CsVOF4 (Pnma): calculated and measured properties

Volume: calculated: PBE+U 18.92 Å³/atom; DFT-r2SCAN 17.38 Å³/atom | measured: 17.43 Å³/atom (diffraction)